With r²SCAN+U shifted to the HSE06 gap, we obtain for RuMnLi₃O₆ (C2) a refractive index along c* at a wavelength of 589 nm of 2.31, a refractive index for 589 nm light polarised parallel to the a-axis of 2.64 and a n (E ∥ b, λ = 589 nm) of 2.65.

With r²SCAN shifted to the HSE06 gap, we obtain for SnNaK₂F₈ (P2/m) an index of refraction at 38° to the a-axis for a wavelength of 589 nm of 1.35, a n (E ∥ b, λ = 589 nm) of 1.36 and an index of refraction at 589 nm for light polarized 37° from the c-axis of 1.47.

Calculations on beta-ZrNBr with r²SCAN+rVV10 shifted to the HSE06 gap yield a refractive index for 589 nm light polarised normal to the c axis of 2.52 and a refractive index at 589 nm for light polarized along c of 2.44.

Calculations on NpAuKSe₃ (Cmcm) with r²SCAN+rVV10 shifted to the HSE06 gap yield a refractive index for 589 nm light polarised parallel to the a-axis of 3.39, a n (E ∥ b, λ = 589 nm) of 2.74 and a refractive index at 589 nm for light polarized along c of 3.48.

With r²SCAN shifted to the HSE06 gap, we obtain for NbK₂O₂F₃ (Pnma) a refractive index for 589 nm light polarised parallel to the a-axis of 1.62, a n (E ∥ b, λ = 589 nm) of 1.69 and a refractive index at 589 nm for light polarized along c of 1.73.

Calculations on Ba7Ir6O19 (C2/m) with r²SCAN shifted to the HSE06 gap yield an index of refraction at 5° to the a-axis for a wavelength of 589 nm of 2.82, a n (E ∥ b, λ = 589 nm) of 1.49 and a refractive index at 589 nm approximately along c* of 2.23.

With r²SCAN shifted to the HSE06 gap, we obtain for PtCs₂F₆ (P3̄m1) a refractive index for 589 nm light polarised normal to the c axis of 1.63 and a refractive index at 589 nm for light polarized along c of 1.60. In the lab, it shows a refractive index of 1.568 (powder, at 589 nm, in the basal plane, grain immersion in white light) and a refractive index of 1.542 (powder, at 589 nm, along c, grain immersion in white light).

With r²SCAN shifted to the HSE06 gap, we obtain for TcLi₂F₆ (P3̄1m) a refractive index for 589 nm light polarised normal to the c axis of 1.61 and a refractive index at 589 nm for light polarized along c of 1.62.